* orthorhombic ZnSb (Pbca): BLYP longitudinal speed of sound 3.43 km/s, transverse speed of sound 2.04 km/s, Debye temperature 222 K [lab value: longitudinal speed of sound = 3.912 km/s (300 K, Hill average of the ultrasonic elastic constants of Balazyuk et al.), transverse speed of sound = 2.245 km/s (300 K, Hill average of the ultrasonic elastic constants of Balazyuk et al.), Debye temperature = 225 K (orthorhombic, 80 K)]
* skutterudite cobalt triarsenide: PBEsol, Reuss's bound at 300 K, on the crystal relaxed again in that bulk modulus 125 GPa [lab value: bulk modulus = 101 GPa (skutterudite)]
* zincochromite (zinc chromite): AM05 spin moment of Cr 2.29 μB
* CsGdZnTe₃ (Cmcm): PBEsol volume 35.4 Å³ per atom [lab value: volume = 35.98 Å³/atom (153 K, diffraction)]
* cubic perovskite potassium trifluoromanganate (Pm3̄m): HSEsol theoretical band gap 4.93 eV
* CeRu2Si2 (I4/mmm): HSEsol lattice constant a 4.177 Å, lattice constant c 9.695 Å [lab value: a = 4.192, c = 9.78 Å (ThCr2Si2 type)]
* RbInS₂ (C2/c): AM05 theoretical band gap 2.21 eV
* zincblende aluminum monophosphide: optB88-vdW longitudinal speed of sound 8.00 km/s, transverse speed of sound 4.58 km/s, Debye temperature 546 K [lab value: Debye temperature = 687 K (300 K)]
* GdRh₂ (Fd3̄m): r2SCAN+rVV10 cohesive energy 6.05 eV per atom
* braunite Mn₇SiO₁₂: r2SCAN0 elastic constant C33 350 GPa, elastic constant C44 87.1 GPa, elastic constant C66 64.6 GPa
* B2 ScAl (Pm-3m): optB88-vdW volume 19.1 Å³ per atom
* galenobismutite (PbBi₂S₄): vdW-DF-cx lattice constant a 11.641 Å, lattice constant b 4.065 Å, lattice constant c 14.493 Å [lab value: a = 11.742, b = 4.081, c = 14.522 Å (diffraction, on the paper's own axes)]
* Li₂In₂SiS₆ (Cc), geometry optimized with r2SCAN: evGW0 theoretical least direct gap 4.09 eV [lab value: band gap = 3.61 eV (powder)]
* α-arsenic(III) telluride: r2SCAN volume 30.8 Å³ per atom [lab value: volume = 28.35 Å³/atom (300 K, diffraction)]
* B20 RuGe (P213): rVV10 lattice constant a 4.939 Å [lab value: a = 4.846 Å (FeSi type, x-ray diffraction)]
* K₃CdB₅O₁₀ (P2₁/c): SCAN lattice constant a 7.560 Å, lattice constant b 19.027 Å, lattice constant c 8.302 Å, cell angle β 120.15 degrees